Q: What does r2SCAN+D3(BJ)-ATM+SOC give for monoclinic TaWMo₂ (space group C2/m, No. 12)?
A: The density of states N(E) averaged over approximately E_F ± 0.2 eV is 0.379 states/eV per atom and the average Fermi velocity is 7.596 10⁵ m/s.

Task: estimate the OFR2 result for trigonal Sr₂H₂O₂ClBr (space group P3m1, No. 156).
Answer: theoretical E_gap 4.77 eV

Task: estimate the HSE12 result for cubic ZrIrSb (space group F4̄3m, No. 216) (using the ZrIrBi cell parameters).
Answer: theoretical lowest direct bandgap 2.154 eV
Experiment gives unstrained ZrIrSb (F-43m) a smallest direct gap of 1.9 eV (powder, diffuse reflectance).

Task: estimate the TASK result for rhombohedral NaLi₂MoF₆ (space group R3̄, No. 148) (uniaxial strain ε = -3% along [0001]).
Answer: net spin moment 0.30 μB/atom